Computed values

Li2TaNbO6(010) (#38), 6.6 Å film by HSE06@PBE → calculated Eg 5.97 eV
LiInSe2(010) (#33), 8.4 Å film by HSE06@PBE → calculated Eg 2.79 eV [measured: bulk LiInSe2 (Pna21): band gap 2.83 eV (298 K)]
MgZnO2 (#123) by HSE06@PBE → calculated Eg 3.26 eV [measured: Mg0.5Zn0.5O (alloy): band gap 4.5 eV (film, metastable solid solution)]
MoSiC2(11-20) (#186), 4.6 Å film by PBEsol → calculated Eg 0.00 eV
SnGeSb4Te8 (#8) by HSE06@PBE (remark: doubtful: the step to a band edge, which was taken from another method's bands, may not hold here) → calculated Eg 0.18 eV
CoMn (Pm-3m) by PBEsol → calculated Eg 0.00 eV
orthorhombic GeSe, atomically thin sheet, 4 layers by PBE0@PBE → calculated Eg 1.93 eV [measured: GeSe (Pnma): band gap 1.26 eV (nanostructure, 4 layers, diffuse reflectance)]
Li3AlGa2S3Se3(010) (#8), 16.5 Å film by r²SCAN → calculated Eg 1.50 eV
cubic Mo4GaS8(001), 9.7 Å film by AM05 → calculated Eg 0.00 eV
matlockite-type BaFCl (P4/nmm), (100) surface, 4.3 Å film by PBE0@PBE → calculated Eg 7.51 eV
Sr2H3I (#164) by PBE+D3 → calculated Eg 2.13 eV
CsCl-type RbBr by PBE0@PBE → calculated Eg 6.12 eV [measured: RbBr (NaCl structure, Fm-3m): band gap 7.2 eV]
Ta3NbO10 (#6) by PBEsol → calculated Eg 2.76 eV
CsRbSb4S8 (#1) by LDA → calculated Eg 1.25 eV
GeSb2SeTe3 (R3m), sheet, 1 layer by LDA → calculated Eg 0.27 eV
Y2Si3N4O3(100) (#113), 11.4 Å film by r²SCAN → calculated Eg 2.02 eV